## cubic Rb₂S
PET-OMat-S (machine-learned potential) results
mean lattice thermal conductivity at 300 K: 1.893 W/(m K)
mean lattice thermal conductivity at 300 K with a single isotope of each element: 1.901 W/(m K)

## Lu [P6₃/mmc]
DFT-r2SCAN results
resistivity from phonons at 300 K (in the basal plane): 73.53 μΩ cm
resistivity from phonons at 300 K (along c): 32.03 μΩ cm
electron-phonon coupling constant λ: 0.658
electrons' mean free path at 300 K: 2.284 nm
experiment: resistivity 76.6 μΩ cm (in the basal plane, 295 K, handbook value), resistivity 34 μΩ cm (single crystal, along c, 298 K), electron–phonon coupling constant 0.31

## W3Mo2 [I4/mmm]
DFT-PBEsol results
volume: 16 Å³/atom

## AlB2-type ZrB₂ [P6/mmm], (112̄0) in-plane biaxial strain of -1.6%
DFT-PBE results
density of states within about 0.2 eV of the Fermi level: 0.102 states/eV per atom
energy relative to the unstrained cell: 10.63 meV/atom
mean in-plane stress, positive in tension: -10.17 GPa

## rock-salt MgS [Fm3̄m], uniaxial strain ε = +2% along [001]
DFT-PBEsol results
density: 2.662 g/cm³
mean distance to the nearest neighbour: 2.580 Å
shortest distance from S to its first shell of neighbours: 2.580 Å
longest distance from S to its first shell of neighbours: 2.642 Å
mean transverse strain: -0.405 %
experiment: unstrained MgS (Fm-3m): density 2.68 g/cm³ (pycnometry)

## scandium gold germanide ScAuGe [P6₃mc]
DFT-PBE results
volume: 19 Å³/atom
experiment: volume 18.34 Å³/atom (diffraction)

## aluminum antimonide AlSb, at a pressure of 2 GPa
GW (G₀W₀@PBE) results
theoretical band gap: 1.7 eV
experiment: AlSb (zincblende, F-43m) at ambient pressure: band gap 1.6 eV (0 K)

## D022 TiAl₃ [I4/mmm]
DFT-r2SCAN results
phonon-limited resistivity at 300 K: 10 μΩ cm
experiment: TiAl3 (I4/mmm): resistivity 20 μΩ cm (film, approximate value)

## W-Mo-Ag-Al compound WMoAgAl₅ [P4/mmm]
DFT-r2SCAN results
volume: 15 Å³/atom

## Sr₃Ga₃SiGe₂H₃ [R3]
DFT (LDA) results
energy of formation: -0.6 eV/atom

## aluminum gallium nitride AlGaN₂ [I4̄2d]
DFT (LDA) results
theoretical band gap: 3.0 eV

## gamma-MoC [P6̄m2], at a pressure of 2.5 GPa
PET-OMAD-S (machine-learned potential) results
elastic constant C44: 216.1 GPa
Poisson's ratio (Hill average): 0.233
longitudinal speed of sound in a polycrystal: 8.372 km/s
transverse speed of sound in a polycrystal: 4.938 km/s
elastic Debye temperature: 754.1 K
experiment: MoC (hexagonal) at ambient pressure: Poisson's ratio 0.204; MoC (phase not stated) at ambient pressure: Debye temperature 620 K

## aluminum nitride AlN, uniaxial strain ε = +2% along [112̄0]
DFT-PBEsol results
volume: 11 Å³/atom
experiment: unstrained AlN (P63mc): volume 10.43 Å³/atom (diffraction)

## NiSi2 [Fm-3m], at 8 GPa
DFT-PBE results
lowest optical phonon at the zone centre (negative if imaginary): 331.3 cm⁻¹

## gallium antimonide GaSb, at a pressure of 1 GPa
PET-OMAD-S (machine-learned potential) results
remark: without LO-TO splitting
top optical phonon: 220 cm-1
experiment: GaSb (F-43m): highest zone-centre phonon 226 cm⁻¹ (by Raman scattering, on a bulk sample)

## V2AlC MAX phase [P63/mmc], at 3 GPa
DFT-PBEsol results
theoretical band gap: 0.0 eV
experiment: V2AlC (MAX phase, P63/mmc) at ambient pressure: band gap 0 eV (a metal, no gap)